Y3AlO (Pm-3m)
functional: HSE06
DOS within ~0.4 eV of E_F: 0.510 states/eV per atom

cubic CrAg3Se4 (#215), Hg at the Ag position, 1-in-12 replacement
functional: PBEsol
DOS within ~0.4 eV of E_F: 0.406 states/eV per atom
electron spin polarization in an energy window around E_F: 60.12 %
total magnetization of the cell: 5.098 Bohr magnetons
maximum site-projected spin moment: 1.763 Bohr magnetons

rhombohedral Nb2CrFe3 (#166), Mo at the Cr position, 1-in-4 replacement
functional: HSE12s
DOS within ~0.4 eV of E_F: 0.784 states/eV per atom

Cs2GeI4 (I4/mmm), (100) surface, 8.7 Å film
functional: LDA
remark: doubtful: it includes the strain energy of another functional's geometry
surface energy: 0.23 J/m^2

tetragonal ordered In0.5Ga0.375Al0.125Se (#111), neutral Se monovacancy (next to 1 Al and 1 Ga), 32-atom cell, chemical potentials of the pure elements
functional: LDA
remark: doubtful: it includes the strain energy of another functional's geometry
formation energy: 2.47 eV

(11-20)-oriented hexagonal LaPdAs surface (#194), film 8.7 angstroms in thickness
functional: HSE06
computed bandgap energy: 0.48 eV

Ag6AsPS6 (R3)
functional: MACE-MPA-0 (machine-learned potential)
remark: doubtful: it relaxed to a cell whose proportions differ from the given one's by over 8%
modulus of rigidity (Hill average): 8.83 GPa
Hill-averaged Young's modulus: 24.00 GPa
Γ-point frequency of the computational cell's topmost phonon branch: 393.7 cm^-1
energy of mixing ΔE_mix (reference states: Ag3AsS3 and Ag3PS3, both in space group R3c): -2.394 meV per atom
VRH Poisson's ratio: 0.359
polycrystalline P-wave velocity: 2.826 km s⁻¹

triclinic ordered Al0.125Ga0.875P0.5As0.5 (#2)
functional: PET-OMat-S (machine-learned potential)
volume: 18.4 Å3/atom

tetragonal CoPdNi2 (#123)
functional: PBEsol
single-crystal elastic constant C12: 104.7 GPa
single-crystal elastic constant C13: 182.4 GPa
single-crystal elastic constant C33: 294.1 GPa
single-crystal elastic constant C44: 131.6 GPa
maximum site-projected spin moment: 1.810 Bohr magnetons
VRH Poisson's ratio: 0.309

(10-10)-oriented hexagonal Hf2Fe3Sn surface (#194), film 4.4 angstroms in thickness
functional: MS-B86bl
E_vac − E_F: 3.70 eV

tetragonal HfPt2 (#139)
functional: r2SCAN
volume: 17.2 Å3/atom

BaAuSbTe3 (P21/m), (010) surface, 6.7 Å film
functional: HSE06
conduction band minimum below the vacuum level: 3.47 eV

monoclinic ScCu4Ga3O8 (#10), Cd at the Ga position (site 3 of 3), 1-in-6 replacement
functional: AK13
total magnetization of the cell: 1 Bohr magnetons
maximum site-projected spin moment: 0.127 Bohr magnetons

orthorhombic CaGe2O5
functional: PBEsol
remark: doubtful
harmonic mean of the directional hole effective masses: 3.724 m₀

(1 0 0)-oriented monoclinic YInSe3 surface (#11), film 13.9 angstroms in thickness
functional: MACE-MPA-0 (machine-learned potential)
surface energy: 0.17 J/m^2

Ti4GaGe7 (C2), Pb substituting for Ge (site 1 of 5), 1 in 28
functional: r2SCAN+rVV10+SOC
DOS within ~0.4 eV of E_F: 0.284 states/eV per atom

(0 1 0)-oriented monoclinic Cs2AuCuSe2 surface (#12), film 5.4 angstroms in thickness
functional: PET-OMAD-S (machine-learned potential)
surface energy: 0.18 J/m^2

tetragonal Sn2PbCdS4 (#123)
functional: r2SCAN
volume: 24.0 Å3/atom

orthorhombic TiW5PtAl (#25)
functional: PBEsol
E_f: -0.14 eV atom⁻¹

Co3PdNi2 (P4/mmm), (101) surface, 7.3 Å film
functional: HSE06
magnetic moment: 1.35 μ_B/atom

Mg4YPt2 (P42/mnm), (001) surface, 4.4 Å film
functional: r2SCAN
surface energy: 1.11 J/m^2

Mo2Se3Te (C2/m), sheet, 2 layers
functional: HISS+SOC
ionization potential: 5.17 eV

tetragonal Mn2IrPtSn2 (#115)
functional: r2SCAN
DOS within ~0.4 eV of E_F: 0.607 states/eV per atom
electron spin polarization in an energy window around E_F: -24.31 %
modulus of rigidity (Hill average): 34.22 GPa
Hill-averaged Young's modulus: 93.81 GPa
maximum site-projected spin moment: 4.126 Bohr magnetons
VRH Poisson's ratio: 0.371
experiment: MnPt0.5Ir0.5Sn (alloy, cubic half-Heusler, F-43m): ordered moment = 3.17 μB (for Mn, 2 K, powder neutron diffraction)

Ti2NbIn (P4/mmm), neutral Ti vacancy, 32-atom cell, from the pure elements
functional: HSE06
remark: doubtful: it includes the strain energy of another functional's geometry
formation energy: 2.74 eV

tetragonal YRh4Si2 (#136), As at the Si position, 1-in-8 replacement
functional: r2SCAN
substitution energy: 0.42 eV

(11-20)-oriented trigonal LaAlSi2 surface (#164), film 6.2 angstroms in thickness
functional: HISS+SOC
remark: doubtful
DOS within ~0.2 eV of E_F: 0.212 states/eV per atom

La3BiSe2 (P-3m1), I substituting for Se, 1 in 8
functional: rVV10
remark: doubtful: it includes the strain energy of another functional's geometry
substitution energy: 1.45 eV

orthorhombic K2AuAgO4 (#38)
functional: LDA
remark: doubtful: it includes the strain energy of another functional's geometry
E_f: -0.96 eV atom⁻¹

(1 1 0)-oriented monoclinic BaAu2Al3 surface (#12), film 8.4 angstroms in thickness
functional: r2SCAN
computed bandgap energy: 0.00 eV

(1 0 0)-oriented tetragonal CaTaNO2 surface (#140), film 5.4 angstroms in thickness
functional: r2SCAN
ionization potential: 5.23 eV

cubic Fr2PdBr6 (#225), Cu at the Pd position, 1-in-4 replacement
functional: DD-r2SCANH
maximum site-projected spin moment: 0.702 Bohr magnetons

AuCu5Ga2 (I4/mmm), Ni substituting for Cu (next to 8 Cu and 4 Ga), 1 in 20
functional: HSE06
DOS within ~0.4 eV of E_F: 0.233 states/eV per atom